At the DFT-PBEsol level, an Ag-on-Cd substitution (site 2 of 2) in rhombohedral cadmium aluminum bismuth oxide (Cd2AlBiO6) [#146] (1-in-8 replacement) (remark: doubtful) shows a calculated max. energy gap near E_F of 0.385 eV.
According to PET-OMAD-S (machine-learned potential), a neutral Sc-on-Ga antisite (next to 2 Co, 7 Ga and 2 Sc) in tetragonal Sc-Co-Ni-Ga compound Sc2CoNiGa10 [#123] (relative to the pure elements, supercell of 28 atoms) has a defect formation energy of -0.10 eV.
According to DFT-PBEsol, a Ba-on-Y substitution in 3R delafossite YCuO2 (1-in-7 replacement) has a cell spin magnetic moment of 0.959 μB and a largest local magnetic moment (spin contribution) of 0.092 μB.
According to DFT-HSE06, trigonal Zn-Al compound Zn2Al7 (10-10) [#162] (thickness t = 4.2 Å) has a workfunction of 4.33 eV.
According to DFT-PBEsol, orthorhombic In5PAs2Sb2 [#44] has an atomic volume of 30.0 Å³/atom.
At the AM05 level, a neutral Ga-on-In antisite (site 2 of 2) in monoclinic indium gallium arsenide (In2GaAs3) [#4] (relative to the pure elements, supercell of 24 atoms) (remark: doubtful: it includes the strain energy of another functional's geometry) shows a defect formation energy of -0.17 eV.
Measurements on Sb2Te2Se (R-3m) find a bulk modulus of 44 GPa (powder, high-pressure X-ray diffraction). At the rev-vdW-DF2 level, monoclinic Sb2Te2Se [#8] shows a bulk elastic modulus of 34 GPa.
According to DFT-HSE06, F substituting for H in cubic K2SiH6 [Fm-3m] (1 in 24) has a calculated max. energy gap near E_F of 3.313 eV and a calculated HOMO-LUMO energy gap ΔE_HL of 3.313 eV.
At the DFT-r2SCAN level, a S-on-O substitution (4-fold site) in tetragonal barium uranium copper oxide (Ba2UCuO6) [#87] (1-in-18 replacement) shows a calculated max. energy gap near E_F of 0.549 eV and a calculated HOMO-LUMO energy gap ΔE_HL of 0.549 eV.
At the DFT (LDA) level, a neutral vacancy on the Se sublattice (site 2 of 2) in trigonal Mo4SSe2Te5 [#156] (relative to the pure elements, supercell of 36 atoms) (remark: doubtful: it includes the strain energy of another functional's geometry) shows a defect formation energy of 3.65 eV.
At the DFT-r2SCAN level, tetragonal LaIrSbO (100) [#129] (thickness t = 6.3 Å) shows an average nearest-neighbor distance of 2.427 Å, a slab thickness between the outermost nuclei of 4.653 Å and a shortest interatomic distance of 2.289 Å.
At the DFT-r2SCAN level, monoclinic Y3GeTe2 (010) [#12] (thickness t = 19.0 Å) shows a workfunction of 3.36 eV.
At the DFT-PBEsol level, Ga3Al2AsP3Sb [C2] shows an atomic volume of 22.3 Å³/atom.
At the RS-DDH level, a neutral O vacancy (next to 2 B) in SrBPO5 [P3121] (24-atom cell) shows a calculated max. energy gap near E_F of 7.751 eV and a calculated HOMO-LUMO energy gap ΔE_HL of 7.751 eV.
At the DFT (LDA) level, a Te-on-B substitution in hexagonal hafnium diboride (1-in-16 replacement) (remark: doubtful: it includes the strain energy of another functional's geometry) shows a substitution energy E_sub of 10.41 eV.
According to DFT (LDA), tetragonal Ca-Y compound Ca8Y (001) [#139] (thickness t = 10.9 Å) (remark: doubtful) has a density of states within about 0.2 eV of the Fermi energy of 1.444 states/eV per atom.